Task: estimate the GGA-PBEsol result for Sr2YLaIr (space group No. 123) (remark: without LO-TO splitting).
Answer: highest optical phonon frequency at Γ 166 cm^-1

Q: What does GGA-PBEsol give for Co2AlGe (space group No. 123)?
A: The magnetization M is 0.3 μB per atom.

Q: What does rMS-RPBEl give for W2GaC (space group No. 160) (ε_biax = +2.4% in the (0001) plane, all other strains zero)?
A: The DOS near EF (about ±0.2 eV) is 0.635 states/eV per atom, the average Fermi velocity is 4.815 10⁵ m/s, the E_strained − E_unstrained is 19.80 meV/atom and the average in-plane stress (σxx + σyy)/2 (tensile > 0) is 9.106 GPa.

Task: estimate the WC result for ordered ZrIn0.5Al0.5 (space group No. 65).
Answer: DOS near EF (about ±0.2 eV) 0.719 states/eV per atom and average Fermi velocity 4.074 10⁵ m/s

Task: estimate the HISS result for MgV2S4 (space group No. 12) (keeping the MgV2Se4 lattice).
Answer: magnetization M 0.6 μB per atom

Task: estimate the MACE-MPA-0 (machine-learned potential) result for Rh6ZnGaSn4 (space group No. 191) (remark: without LO-TO splitting).
Answer: highest optical phonon frequency at Γ 248 cm^-1

Q: What does r²SCAN give for ordered ZrCuAgIn0.5Al0.5 (space group No. 115)?
A: The DOS near EF (about ±0.2 eV) is 0.336 states/eV per atom.

Q: What does LDA+U give for CuAgCoBr4 (space group No. 82) (+3% [110] uniaxial strain)?
A: The maximum atom-resolved spin moment is 2.626 μB.

Q: What does HSE12s give for MgSb2 (space group I4122)?
A: The average volume per atom is 31 Å³ per atom.

Task: estimate the DFT-LDA result for Zn4STe3 (space group P3m1).
Answer: average volume per atom 25 Å³ per atom

Task: estimate the r²SCAN+SOC result for PdSn2 (space group Fm-3m).
Answer: average volume per atom 23 Å³ per atom
Experiment gives PdSn2 (I41/acd) a volume of 21.37 Å³/atom (diffraction).

Task: estimate the GGA-PBEsol result for Pt2PdAu3 (space group No. 164) (remark: doubtful).
Answer: formation energy referenced to the P-3m1 phases of PtPd2 and PtAu2 -23.66 meV/atom